crystal  symmetry  system  measured  method  calculated energy gap [eV]
W2MoS3Se3  Cm  sheet, 2L  -  vdW-DF-cx  1.23
Sn3S4Se2  P3m1  -  -  HSE06  1.49
Cd3F2BrCl3  Fmm2  -  -  PBE  2.32
V2Fe2BiAs  P-4m2  -  -  optB88-vdW  0.24
Pd  -  (10-10) film, about 9 Å thick, with ruthenium in place of the outermost palladium  -  PBE  0.00
InAlGaAs3  C2221  -  -  PBEsol  0.52
2H-AlP  -  (10-10) face, 16.7 Å slab  bulk AlP (F-43m): band gap 2.52 eV  HSE06@PBE  2.57
Cd3SeTe2  Imm2  -  -  LAK  1.20
rock-salt SnTe  -  (001) face, 6.3 Å slab  bulk SnTe (Fm-3m): band gap 0.3 eV (0 K)  HSE06  0.76
CsHClF  Ima2  (010) face, 6.9 Å slab  -  HSE06  6.42
R8 Si  R-3  (10-11) face, film thickness: 10.4 Å, termination: H  bulk Si (adamantine, Fd-3m): band gap 1.12 eV (300 K)  PBEsol  0.38
GaAl2P3  P3m1  (11-20) face, 9.7 Å slab  -  HSE06  1.65
ordered Zr0.5Ti0.5O2  P2/c  (001) face, 10.2 Å slab  bulk Zr0.5Ti0.5O2 (alloy, Pbcn): band gap 3.65 eV (diffuse reflectance at room temperature)  HSE06  3.89
thortveitite-type In2Si2O7  -  (110) face, 15.7 Å slab  -  HSE06@PBE  3.90
In3GaAs2Sb2  Cm  (010) surface, 8.8 Å film  -  PBEsol  0.79
CdBe4S3Se2  R3m  (11-20) face, 3.6 Å slab  -  HSE06  4.25
ordered Hf0.5Ti0.5Sn0.5Si0.5O4  I-4m2  -  -  HSE06  4.23
InSn  P4/mmm  (110) face, 9.4 Å slab  bulk InSn (phase not stated): band gap 0 eV (a metal, no gap)  r²SCAN  0.00
SnZnSi2O6  C2/c  (001) surface, 5.1 Å film  -  PBE0@PBE  5.97
Au2Ag7In3  Amm2  -  -  PBE  0.00
willemite-II Si3N4  I-43d  -  Si3N4 (amorphous): band gap 5.0 eV (stoichiometric)  PBE  4.04
SrHg  R-3m  -  -  PBE  0.00
La2PdPt3Ga3Al3  P3m1  -  -  PBE  0.00
ordered SiTe1.5S0.5  C2  -  -  PBE  1.22
ordered Ga0.2Al0.8As  Imm2  -  -  HSE06@PBE  2.07
Cu3Ti-type Cu3Sn  -  (100) face, 6.4 Å slab  bulk Cu3Sn (Cmcm): band gap 0 eV (metallic, no gap)  PBE+D3(BJ)  0.00
CdSnO3  C2/m  -  CdSnO3 (Pnma): band gap 3.0 eV (powder)  revPBE  0.59
Ga3AlAs2P2  Cm  (010) surface, 9.8 Å film  -  PBE  0.91
wurtzite GaAs  P63mc  (11-20) surface, 4.1 Å film  bulk GaAs (phase not stated): band gap 1.43 eV (E0 gap)  HSE06@PBE  2.44
RuAl  -  (110) film, with a thickness of about 12 Å  -  LDA  0.00
RuNiGe2  P21/m  -  -  PBE  0.00
ordered Ba0.5Sr0.5HfO3  P4/mmm  -  -  optB88-vdW  3.60